Calculated properties

formula, symmetry, case, method, result, measured
AgCd2AlTe4, Pm, -, MACE-MPA-0 (machine-learned potential), energy relative to the Pmm2 order -13.31 meV/atom, -
ZrGeO₄, Cmmm, +3% uniaxial strain along [100], DFT-LDA, "energy relative to the unstrained cell 10.06 meV/atom; uniaxial stress, positive in tension 9.829 GPa", -
LiFeAsO₄, Pnma, on the lattice of LiFePO4, rev-vdW-DF2, largest spin moment on one atom 3.564 μB, -
tetragonal PbO, -, -, PBE+D3, calculated smallest direct gap 2.112 eV, "smallest direct gap = 2.84 eV (300 K, optical absorption)"
VTiCN, P4/mmm, -2% uniaxial strain along [001], GFN1-xTB (tight binding), "energy relative to the unstrained cell 4.198 meV/atom; uniaxial stress, positive in tension -8.372 GPa", -
ordered Ta₀.₂₅Nb₀.₇₅N, R3̄m, -, r²SCAN+rVV10, volume 11 Å³ per atom, -
Au₉Ag₂NiIn₃, P3m1, -, GGA-PBE, density of states within about 0.4 eV of the Fermi level 0.431 states/eV per atom, -
In3AlO6, R3, R3 order with 50% unlike pairs, GGA-PBEsol, lattice constant a 5.337 Å; lattice constant c 14.07 Å; density 6.711 g/cm³; mean distance to the nearest neighbour 1.996 Å, -